DFT results

When ZnMgO2 (alloy, P63mc) is measured, the band gap is 4.5 eV (film). Calculations on ZnMgO₂ in C2/m with r²SCAN+D3(BJ) yield a theoretical energy gap of 3.04 eV.
Calculations on the (100) surface of Ga4AlP5 in Imm2 (3.9 Å film) with PBE+D4 yield a theoretical energy gap of 2.05 eV.
Experimentally, GaS (3-layer polytype, R-3m) has a band gap of 2.55 eV (film, room-temperature photoluminescence). Calculations on a sheet of GaS in R3̄m (number of layers: 1) with DFT (LDA) yield a theoretical energy gap of 2.31 eV.
With DFT-PBEsol, we obtain for a ZnMg₄O₅(100) slab in C2/m (thickness t = 4.3 Å) a theoretical energy gap of 0.55 eV.
With DFT-HSE06, we obtain for SnCdCu₂Te₂S₂ in Fmm2 a theoretical energy gap of 0.53 eV.
Calculations on a (001) film of NiFe (about 8 Å thick ({311} on the underlying cubic axes), with Mn for the outermost Fe) with LDA (VWN) yield a theoretical energy gap of 0.00 eV.
Calculations on ZnGeHfSnO6 in R3 with r²SCAN0 yield a theoretical energy gap of 4.09 eV.
With DFT-PBEsol, we obtain for the (010) surface of SnSiO4 in Cmmm (9.7 Å film) a theoretical energy gap of 1.38 eV.